With PET-MAD-S 1.6 (machine-learned potential), we obtain for In4AlGa3As4Sb4 [R3m] a c44 of 24.16 GPa, a highest Gamma-point phonon wavenumber of the calculated cell of 344.2 1/cm and a mixing energy relative to InGaAsSb and InAlAsSb in the R3m structure of 1.042 meV atom⁻¹.

With PBE+D3, we obtain for a (110) thin film of CuAl (~10 Å thick, outermost Al replaced by Au) an electron work function of 4.85 eV.

With PBE, we obtain for Cl_S (next to 2 Hf and 1 Sn) in a sheet of HfSnS4 (4.17% Cl-doped) an electron work function of 5.89 eV.

Calculations on orthorhombic PdPtSi2 [Pmn2_1] with PBE yield a volume of 15.2 Å³ per atom.

As measured, bulk SiO2 (P42/mnm) has an optical gap of 8.75 eV (single crystal, 290 K, optical absorption threshold). With HSE06@PBE, we obtain for the (10-10) surface of alpha-quartz SiO2 [P3221] (11.4 Å film) a calculated direct gap Eg,dir of 4.499 eV.

Calculations on Ti_In in tetragonal InHF2 [P4/mmm] (1 out of 8) with r2SCAN (remark: doubtful: it includes the strain energy of another functional's geometry) yield an energy of substitution of -2.40 eV.

Calculations on a (100) slab of tetragonal LuNi2B2C [I4/mmm] (3.5 Å thick film) with PBE yield an avg. NN distance rNN of 1.806 Å, a z_max − z_min of the slab's atomic positions of 2.025 Å and a closest atom–atom distance of 1.477 Å.

Experiment gives undoped Si3N4 (amorphous) a band gap of 5.0 eV (approximate value). With r2SCAN, we obtain for V_N (q = 0) in willemite-II Si3N4 (simulation box of 28 atoms) a calculated largest spacing between adjacent energy levels near the Fermi level of 2.119 eV and a calculated energy of the lowest unoccupied state relative to the highest occupied state of 0.000 eV.

Calculations on Bi_Sb (q = 0) (site 3 of 3) in monoclinic BiSb3SeTe5 [Cm] (30-atom supercell, elemental reference states) with PBE+D3(BJ) yield a defect formation energy of -0.29 eV.

With PBE, we obtain for a (001) thin film of NiH (~9 Å thick) a unit cell dimension a of 2.631 Å and a z_max − z_min of the atomic positions of 7.777 Å.

With PBE, we obtain for Si_Al (next to 8 Al and 4 Mo) in tetragonal NbMoAl6 [P4/mmm] (1 out of 24) a unit cell dimension a of 3.831 Å, a unit-cell parameter c of 8.485 Å, a ⟨d⟩ from the doped site to its 12 NNs of 2.734 Å and a ΔV_atom/V_atom of -0.109 %.

With PBE, we obtain for a (100) slab of tetragonal ZrO2 [P4_2/nmc] (5.4 Å thick film) an ionisation energy of 4.54 eV.